First-principles data

compound & symmetry & system & functional & remark & result & experiment \\
\hline
rhombohedral MgPbSSe & R3m, No. 160 & uniaxial strain ε = +2.4% along [0001] & HSE06@PBE & - & calculated smallest direct gap 1.850 eV & - \\
SnAu2Cl8 & P-1 & - & r2SCAN+D3(BJ) & - & calculated smallest direct gap 0.736 eV & - \\
tetragonal CsLaSn₂O₆ & P4/mmm, No. 123 & uniaxial strain ε = -1% along [001] & PBE0@PBE & - & calculated smallest direct gap 3.747 eV & - \\
rhombohedral SrSnTi₂O₆ & R3, No. 146 & constrained to the SrSnHf₂O₆ lattice & GW (G0W0@HSE06) & - & calculated smallest direct gap 3.566 eV & - \\
rhombohedral Tl₂O & R3̄m, No. 166 & - & TASK & - & calculated smallest direct gap 1.699 eV & - \\
Ruddlesden-Popper Ba₂SnO₄ & I4/mmm, No. 139 & uniaxial strain ε = -1% along [110] & r2SCANh & - & calculated smallest direct gap 4.691 eV; median optical transition energy 10.15 eV & - \\
Zn2PAs3 & Cmc21 & - & PBE0 & - & calculated smallest direct gap 1.829 eV & - \\
orthorhombic MoO₃ & Cmcm, No. 63 & [100] axis strained by +2%, remaining dimensions unchanged & rev-vdW-DF2 & doubtful: the gap is so narrow that the bands may be crossed or inverted & calculated smallest direct gap 0.824 eV & MoO3 (orthorhombic alpha-MoO3, Pnma): smallest direct gap 3.2 eV (nanostructure, diffuse reflectance spectroscopy) \\
RbSc5Te4Se4 & Cm & +1.2% biaxial strain in the (001) plane & r2SCAN & - & calculated smallest direct gap 1.083 eV & - \\
wurtzite ZnO & - & sheared by +2.25% between the [112̄0] and [11̄00] axes & HSE06 & - & calculated smallest direct gap 2.445 eV; directional harmonic mean hole mass ⟨1/m_h*⟩⁻¹ 0.758 m_e; strain energy 0.880 meV/atom; shear stress σ_s 1.024 GPa & unstrained ZnO (P63mc): band gap 3.2 eV (300 K), hole mass 0.59 m_e (overall value) \\
alpha-PbO2-type SnO₂ & - & uniaxial strain ε = +1.2% along [001] & HSEsol & - & calculated smallest direct gap 3.009 eV; median optical transition energy 10.76 eV & SnO2 (Pbcn): band gap 3.74 eV (film, optical transmission) \\
monoclinic CI₃F₃Sn & C2/m, No. 12 & - & HSE06+D3(BJ) & - & calculated smallest direct gap 2.815 eV & - \\
monoclinic SbSe₂ & C2/m, No. 12 & - & HSE06+D3(BJ) & - & calculated smallest direct gap 1.333 eV & - \\
ZnSb2SeSCl2 & Cm & - & PBEsol & - & calculated smallest direct gap 1.257 eV & - \\
trigonal Mg₂BeCd₃Te₆ & P3m1, No. 156 & -1% (0001) biaxial strain & LDA & - & calculated smallest direct gap 0.900 eV & - \\
Na2YLaO4 & P2/m & - & LDA & - & calculated smallest direct gap 4.037 eV & - \\
monoclinic MgHg₃Se₄ & Pc, No. 7 & uniaxial strain ε = +1% along [001] & HSE06 & - & calculated smallest direct gap 0.593 eV & - \\
Gd2S3-type Sc₂O₃ & - & - & PBEsol & - & calculated smallest direct gap 2.297 eV & Sc2O3 (bixbyite, Ia-3): band gap 6.3 eV \\
Sr3Sc2O6 & I4/mmm & +6.75% shear strain between [100] and [001] & HSE06 & - & calculated smallest direct gap 4.066 eV & - \\
Li2O & Pnma & -1.5% uniaxial strain along [001] & r2SCAN0 & - & calculated smallest direct gap 9.076 eV & - \\
alpha-PbO & P4/nmm, No. 129 & uniaxial strain ε = +2% along [110] & HSE06 & - & calculated smallest direct gap 3.222 eV & unstrained PbO (P4/nmm): smallest direct gap 2.84 eV (300 K, optical absorption) \\
orthorhombic YBO₂Se & Cmc2₁, No. 36 & - & AM05 & - & calculated smallest direct gap 2.728 eV & - \\
cubic LiZrIrSn & F4̄3m, No. 216 & - & DD-PBE0 & - & calculated smallest direct gap 2.292 eV & - \\
rhombohedral CsIrS₂ & R3m, No. 160 & - & AM05 & - & calculated smallest direct gap 1.365 eV & - \\